Ga₂AsCl (Pmn2₁)
functional: GW (G0W0@PBEsol)
calculated bandgap: 1.47 eV

BN (P6̄m2), atomically thin sheet, 1 layer
functional: HSE06@PBE
calculated bandgap: 5.65 eV
experimental value: BN (P-6m2): optical gap 5.83 eV (film, 1 layer, UV-vis absorption)

ordered Al₂Hf₀.₅Zr₀.₅O₅ (Amm2)
functional: DFT (PBE)
calculated bandgap: 4.89 eV

Hf2SnSiO8 (I-4m2)
functional: HSE06@PBE
calculated bandgap: 5.13 eV

Sb₂Se₃ (Pnma), atomically thin sheet, 2 layers
functional: HSE06@PBE
calculated bandgap: 1.19 eV
experimental value: bulk Sb2Se3 (Pnma): band gap 1.18 eV (298 K)

ordered Si₁.₅Ge₀.₅N₂O (P1)
functional: SCAN
calculated bandgap: 4.85 eV

(010)-oriented CaSrSi surface (Pnma), 9.8 Å film
functional: HSE06@PBE
calculated bandgap: 0.69 eV

TaMo (Cmmm), (010) surface, 11.6 Å film
functional: DFT (PBEsol)
calculated bandgap: 0.00 eV

ZrPtGe (F-43m), (110) surface, 8.7 Å film
functional: DFT (PBE)
remark: doubtful: the gap is so narrow that the bands may be crossed or inverted
calculated bandgap: 0.03 eV

Si3Ge3N8 (C2)
functional: HSE06@PBE
calculated bandgap: 4.22 eV

Sn₃ZrS₈ (P2/m)
functional: HSE06@PBE
calculated bandgap: 1.34 eV

HfMoO5 (Pm)
functional: hybrid DFT (HSE06)
calculated bandgap: 1.68 eV

ordered SnPtS₂Te₁.₅Se₀.₅, atomically thin sheet
functional: HSEsol
remark: doubtful: the gap is so narrow that the bands may be crossed or inverted
calculated bandgap: 0.06 eV

(100)-oriented ordered Ga₀.₈Al₀.₂P surface (Imm2), 3.9 Å film
functional: HSE06@PBE
calculated bandgap: 2.75 eV

2H-ScCuO2 (P63/mmc), (11-20) surface, 4.9 Å film
functional: hybrid DFT (HSE06)
calculated bandgap: 3.18 eV
experimental value: bulk ScCuO2 (phase not stated): optical gap 3.3 eV

(100)-oriented RhThSi₃ surface (I4mm), 8.5 Å film
functional: DFT (r2SCAN)
calculated bandgap: 0.00 eV
experimental value: bulk RhThSi3 (tI10, I4mm): band gap 0 eV (a metal, no gap)

iridarsenite (IrAs2) (P21/c), (010) surface, 6.1 Å film
functional: DFT (PBEsol)
calculated bandgap: 0.41 eV
experimental value: bulk IrAs2 (arsenopyrite type, P21/c): optical gap 1.0 eV (powder, 298 K, approximate value, diffuse reflectance)

Al₆Y₃In₂ScN₁₂ (P31m)
functional: DFT (PBE)
calculated bandgap: 1.82 eV

RuSe2 (Pa-3)
functional: DFT (PBEsol)
calculated bandgap: 0.17 eV
experimental value: optical gap 1.0 eV (298 K)

wurtzite MgSe (P63mc)
functional: HSE06@PBE
calculated bandgap: 3.57 eV
experimental value: MgSe (zinc blende, F-43m): band gap 4.05 eV (300 K)

(112̄0)-oriented wurtzite MgTe surface, 11.5 Å film
functional: DFT (r2SCAN)
calculated bandgap: 3.23 eV
experimental value: bulk MgTe (β, wurtzite, P63mc): band gap 3.49 eV (direct)

(110)-oriented NiCo surface (P4/mmm), 6.9 Å film
functional: DFT (PBEsol)
calculated bandgap: 0.00 eV

ordered ZrSTe₀.₇₅Se₀.₂₅, atomically thin sheet
functional: hybrid DFT (HSE06)
calculated bandgap: 0.46 eV

2H-SiC
functional: HSE06@PBE
calculated bandgap: 3.22 eV
experimental value: band gap 3.2 eV (2H)

(101̄0)-oriented YMg₂ Laves phase surface, 15.6 Å film
functional: DFT (PBEsol)
calculated bandgap: 0.00 eV

(112̄0)-oriented SnPbSTe surface (R3m), 4.4 Å film
functional: PBE0@PBE
calculated bandgap: 2.42 eV

(101̄0)-oriented ordered Sn₀.₂₅Si₀.₇₅ surface (P3̄m1), 3.5 Å film, hydrogen-capped
functional: DFT (PBE)
calculated bandgap: 1.13 eV

ordered Hf₂AsO₂Br₀.₅Cl₀.₅ (P1)
functional: PBEsol0
calculated bandgap: 2.54 eV

Ta2O5 (Pmmn), (010) surface, 6.5 Å film
functional: PBE0@PBE
calculated bandgap: 4.46 eV
experimental value: bulk Ta2O5 (phase not stated): band gap 4.2 eV (300 K)

GeO₂, slab cut parallel to the (001) plane, about 9 Å thick, with S for the outermost O
functional: DFT (PBE)
calculated bandgap: 0.00 eV

InS (P6₃/mmc), atomically thin sheet, 1 layer
functional: DFT-LDA
calculated bandgap: 1.74 eV
experimental value: bulk InS (orthorhombic, Pnnm): band gap 2.11 eV (single crystal, 10 K, optical absorption)

(001)-oriented rutile-type SiO₂ surface, 5.3 Å film
functional: DFT (PBE)
calculated bandgap: 4.37 eV
experimental value: bulk SiO2 (P42/mnm): optical gap 8.75 eV (single crystal, 290 K, optical absorption threshold)